formula, space group, case, theory, remark, result, lab value
C₁₀H₆O₆, "C2/c, monoclinic", under 3 GPa pressure, r2SCAN+rVV10, -, mean electron mass 2.27 electron masses, -
ZnPd₃O₆, "Cmmm, orthorhombic", uniaxially strained by -1.5% along [010], MN12-L, -, computed smallest direct gap 0.391 eV, -
Zn₃Pt₁₂Cr, "P4/mmm, tetragonal", "biaxial ε_∥ = -1%, (001) plane", r2SCAN, -, volume 15 Å³ per atom, -
BTe₃O₃F₁₅, "P6₃/m, hexagonal", "biaxial ε_∥ = -3%, (0001) plane", HSE06+D3, -, mean electron mass 1.05 electron masses, -
Ti4W5, P-3m1, -, r2SCAN, -, volume 16 Å³ per atom, -
Ni₇Co, "Fm3̄m, cubic", "(001) plane strained biaxially by -1.5%, remaining dimensions unchanged", PBEsol, -, reflectance at 589 nm 68.89 %; refractive index at 589 nm 2.438; extinction coefficient at 589 nm 4.418; refractive index at 193 nm 1.224; extinction coefficient at 193 nm 2.232, -
SrO, "P6₃/mmc, hexagonal", -, PBEsol, -, volume 17 Å³ per atom, SrO (Fm-3m): volume = 17.01 Å³/atom (diffraction)
AgCl₃, "R3̄m, rhombohedral", -, AM05, -, volume 26 Å³ per atom, -
Al₂CuIr₂MnZr₂, "Fmm2, orthorhombic", "biaxial ε_∥ = +0.75%, (100) plane", r2SCAN, -, "density of states within about 0.4 eV of the Fermi level 0.404 states/eV per atom; energy relative to the unstrained cell 1.658 meV/atom; mean in-plane stress, positive in tension 2.378 GPa", -
Ta₅Zr₃N₆, "C2/m, monoclinic", lattice parameters set to Ta₅Nb₃N₆ values, PBEsol, -, bulk modulus 353 GPa, -
MnFe3N4, P-43m, -, PBEsol, doubtful: two programs disagree under PBEsol, refractive index at 589 nm 2.826; extinction coefficient at 589 nm 4.173; extinction coefficient at 193 nm 1.438, -
Co₃Mn, "P6̄m2, hexagonal", -, PBEsol, doubtful, net moment 0.6 μB per atom, "Co0.75Mn0.25 (alloy, Fm-3m): saturation moment per atom = 0.5 μB (magnetisation)"
CO2, P42/mnm, -, r2SCAN+rVV10, -, lattice constant c 4.602 Å; density 1.806 g/cm³; mean distance to the nearest neighbour 1.161 Å; shortest distance from C to its first shell of neighbours 1.161 Å; longest distance from C to its first shell of neighbours 1.161 Å, "CO2 (solid, Pa-3): density = 1564 kg/m³ (194.25 K, solid at equilibrium with its vapour)"
NiRh₅Ir₄, "P4/mmm, tetragonal", -, LDA, -, density of states within about 0.2 eV of the Fermi level 1.258 states/eV per atom, -
PbGe2Cl6, C2/m, -, vdW-DF-cx, -, hole mass (harmonic mean over directions) 6.914 m_e, -
B1 AlN, -, uniaxially strained by -1% along [110], HSE12, -, volume 8 Å³ per atom, unstrained AlN (P63mc): volume = 10.43 Å³/atom (diffraction)
AgHgInTe3, Cm, Cm order with 57% unlike pairs, PBEsol, -, volume 34 Å³ per atom, -
HfCdMg₃O₆, "R3m, rhombohedral", -, r2SCAN-L, -, density of states within about 0.4 eV of the Fermi level 0.296 states/eV per atom, -
MgLaNi2Al2, P-3m1, -, MACE-MPA-0 (machine-learned potential), -, lowest optical phonon at the zone centre (negative if imaginary) 66.80 cm⁻¹, -
LiAg2VS3Se, Cm, -, PBEsol, -, lowest optical phonon at the zone centre (negative if imaginary) 47.27 cm⁻¹, -
FeNb₆Sb₂, "P6̄2m, hexagonal", -, MACE-MPA-0 (machine-learned potential), -, elastic constant C44 63.96 GPa; Poisson's ratio (Hill average) 0.375; longitudinal speed of sound in a polycrystal 5.362 km/s; transverse speed of sound in a polycrystal 2.398 km/s; elastic Debye temperature 305.7 K, -
TaHfSe₄, "P3̄m1, trigonal", "(0001) plane strained biaxially by +1.5%, remaining dimensions unchanged", HSE06+D3(BJ), -, computed band gap 0.0 eV, -
ordered NbSSe₀.₅Te₀.₅, -, atomically thin sheet, TASK, -, density of states within about 0.2 eV of the Fermi level 0.604 states/eV per atom, -
Sc₃Sb₂Te, "C2/c, monoclinic", -, SCAN+rVV10, doubtful: it includes the strain energy of another functional's geometry, energy of formation -1.1 eV per atom, -
AlBa₂O₄, "I4/mmm, tetragonal", lattice parameters set to Ba₂InO₄ values, r2SCAN, -, mean distance to the nearest neighbour 2.197 Å; mean distance from the Al site to its 6 nearest neighbours 2.028 Å, -
Pd₃Mn₂Ge, "P3̄m1, trigonal", under 6 GPa pressure, MACE-MPA-0 (machine-learned potential), -, elastic constant C11 257.1 GPa; elastic constant C12 154.6 GPa; elastic constant C13 121.4 GPa; elastic constant C33 274.9 GPa; elastic constant C44 22.30 GPa, -
Rh₃TiCa₂, "R3̄m, rhombohedral", "biaxial ε_∥ = +3.6%, (112̄0) plane", r2SCAN, -, volume 19 Å³ per atom, -
B20 CoGe, -, "biaxial ε_∥ = +1.5%, (111) plane", r2SCAN, -, "energy relative to the unstrained cell 5.246 meV/atom; mean in-plane stress, positive in tension 4.718 GPa", -
MnRh5Ga6, Immm, on the lattice of MnCo5Ga6, HSE06, -, computed band gap 0.0 eV, -
GaCr₃C₂, "P6₃/mmc, hexagonal", uniaxially strained by +0.5% along [112̄0], PBEsol+DMFT, -, largest lasting moment of a d shell in the paramagnet 0.537 μB; largest instantaneous moment of a d shell 1.983 μB; mass enhancement of the quasiparticles 1.474, -
rock-salt KCl, Fm-3m, -, HSE06@PBE, -, computed smallest direct gap 6.548 eV, band gap = 8.7 eV
ZnSnPb₂Te₄, "C2/m, monoclinic", -, PBEsol, -, energy of formation -0.3 eV per atom, -